Simulation summary

| Formula | Space group | System | Functional | Remark | Result | observed |
|---|---|---|---|---|---|---|
| TiH2 | - | (101) surface slab, roughly 8 Å in thickness, outermost H sites occupied by Cl | DFT-LDA | - | density of states within about 0.2 eV of the Fermi level 0.434 states/eV per atom | - |
| tetragonal YMnAl | P4/nmm | (100) surface plane, 4.2 Å thick layer | r2SCAN meta-GGA | doubtful | density of states within about 0.2 eV of the Fermi level 0.738 states/eV per atom | - |
| layered Li2MnO3 | - | neutral lithium monovacancy (site 3 of 3), 36-site supercell | BLYP | - | theoretical widest gap near the Fermi level 1.645 eV; theoretical gap between filled and empty levels 0.000 eV | undoped Li2MnO3 (C2/m): band gap = 2.17 eV (powder, diffuse reflectance) |
| monoclinic GaAl5PSb4As | Pm | - | PET-OMat-S (machine-learned potential) | - | bulk modulus 55 GPa | - |